Crystal; Space group; observed; Theory; Volume [Å³/atom]
Mg₂Rh₅B₃; P4/mbm; -; r²SCAN; 12
SrPd₃In₂; P6/mmm; -; r²SCAN; 21
Fe₃AgN; Pm-3m; -; r²SCAN; 12
La₃Pt₇Ga₄; C2/m; -; r²SCAN; 19
Ca₂Zn₃Bi₄; Cmce; -; r²SCAN+rVV10; 26
Na₂(H₆TeO₆)(SO₄); Cc; -; r²SCAN; 11
Zr₄Cu₃Ga; Pmm2; -; r²SCAN; 18
BaBi₂B₄O₁₀; P2₁/c; -; r²SCAN; 12
Cs₃Pr₂TmS₆; C2/m; -; r²SCAN+rVV10; 30
AuSe₃; Pnma; -; r²SCAN+rVV10; 27
Ca8PdAu5; I-4; -; r²SCAN; 26
iron(II) metasilicate; P2₁/c; FeSiO3 (Pbca): volume 10.94 Å³/atom (diffraction); r²SCAN+U; 11
Y3Mg4Cu4; Immm; -; r²SCAN; 21
ZnIn; Pm-3m; -; r²SCAN; 21
K₃(B₁₂H₁₂)I; R-3m; volume 12.19 Å³/atom (diffraction); r²SCAN; 12
Bi₂MnRuO₈; Cmmm; -; r²SCAN+U; 12
Y₅Cu₂Au; I4/mcm; -; r²SCAN; 25
CoMn3O8; R-3m; -; r²SCAN+U; 11
Mg₈IrAu₂; C2/m; -; r²SCAN; 19
Y3ZrAl8; R3m; -; r²SCAN; 19
K3Tl3VBr8; R-3m; -; r²SCAN+U+rVV10; 36
BaNpMoO₆; C2; -; r²SCAN+U; 17
YMg₃Zn₄; P4/mmm; -; r²SCAN; 19
Pu(SeO3)2; P21/c; -; r²SCAN; 15
LaYPd₄Sn₂; P-6m2; -; r²SCAN; 21
Ti6CCl12; P1; -; r²SCAN+U; 21
Sc6Pd5Ge; Immm; -; r²SCAN; 18
BaInTe₂; P2₁/c; -; r²SCAN+rVV10; 40
Ca₅Pd₆P₆; Pmma; -; r²SCAN; 19
Ba₄InIrO₈; Cmmm; -; r²SCAN; 16
VRuPt₂; Pmmn; -; r²SCAN; 14
Ba₃La₂Ti₂Nb₂O₁₅; P-3m1; -; r²SCAN; 13